Computed values

Formula & Symmetry & System & experimental value & Theory & Remark & Result \\
\hline
lithium platinate & C2/m, no. 12 & at p = 5 GPa & Li2PtO3 (C2/m) at ambient pressure: band gap 2.3 eV (UV-visible reflectance) & HSE06 & - & calculated smallest direct gap 3.885 eV \\
MoTi$_2$Al & Fm$\bar{3}$m, no. 225 & - & - & HSE06 & doubtful: it includes the strain energy of another functional's geometry & formation energy -0.36 eV per atom \\
Al$_3$GaN$_2$PAs & Cm, no. 8 & - & - & HSE06 & - & density of states within about 0.4 eV of the Fermi level 0.095 states/eV per atom; energy of mixing from Ga4N2PAs and Al4N2PAs in the I-42m structure -5.223 meV/atom \\
ordered Zr$_{0.5}$Ti$_{0.5}$Te$_2$ & C2/m, no. 12 & - & - & LDA & without LO-TO splitting & highest zone-center phonon 253 cm⁻¹ \\